GGA-PBEsol predicts that Na4MnN2S (P4/mmm, tetragonal) has a lattice constant a of 3.693 Å and a lattice constant c of 8.875 Å.

GGA-PBE gives Fe substituting for Ti in BaPbTi2O6 (Imm2) (12.5% Fe) a lattice constant a of 5.765 Å, a lattice constant b of 7.835 Å, a lattice constant c of 5.865 Å, a mean distance from the doped site to its 4 nearest neighbours of 1.860 Å and a change in volume per atom of -0.209 %.

PBE+D3(BJ) gives WMoS4 (P-6m2, hexagonal) a computed widest gap near the Fermi level of 0.806 eV and a computed gap between filled and empty levels of 0.806 eV. Measurements on WMoS4 (alloy, P63/mmc) find a band gap of 1.4 eV (photoluminescence at ambient conditions).

r2SCAN+SOC predicts that the (100) surface plane of ThBi2 (P4/nmm, tetragonal) (film 11.3 angstroms in thickness) (remark: doubtful: it includes the strain energy of another functional's geometry) has a surface energy of 0.9 J/m2.

PBE+D3(BJ) predicts that a sheet of InGaSeTe (R3m) (3 layers) (remark: doubtful) has an ionization energy of 4.4 eV.

r²SCAN gives a film with its surfaces parallel to the (110) planes of lanthanum monoselenide (LaSe) (film thickness ~8 Å) a work function of 2.3 eV.

r²SCAN gives CaZn3Cu2 (P6/mmm, hexagonal) a volume of 16 Å³/atom.

PW91 predicts that Ga3As2N (Cmc21, orthorhombic) has a computed band gap of 0.7 eV.

GGA-PBEsol predicts that CoPd2Ni2 (I4mm, tetragonal) has a density of states within about 0.2 eV of the Fermi level of 1.340 states/eV per atom, a spin polarisation near the Fermi level of -72.61 % and a largest spin moment on one atom of 1.926 μB.

r²SCAN gives the (110) surface plane of CuSi2N3 (Cmc21, orthorhombic) (film 14.2 angstroms in thickness) a computed band gap of 2.3 eV.

GGA-PBEsol predicts that TiFe3N (Pm-3m) has a density of 7.503 g/cm³, a mean distance to the nearest neighbour of 2.005 Å and a mean distance from Ti to its 12 nearest neighbours of 2.618 Å.

PET-MAD-S 1.6 (machine-learned potential) predicts that the (100) surface of Cd4HgTe5 (I-4) (10.3 Å film) has a surface energy of 0.5 J/m2.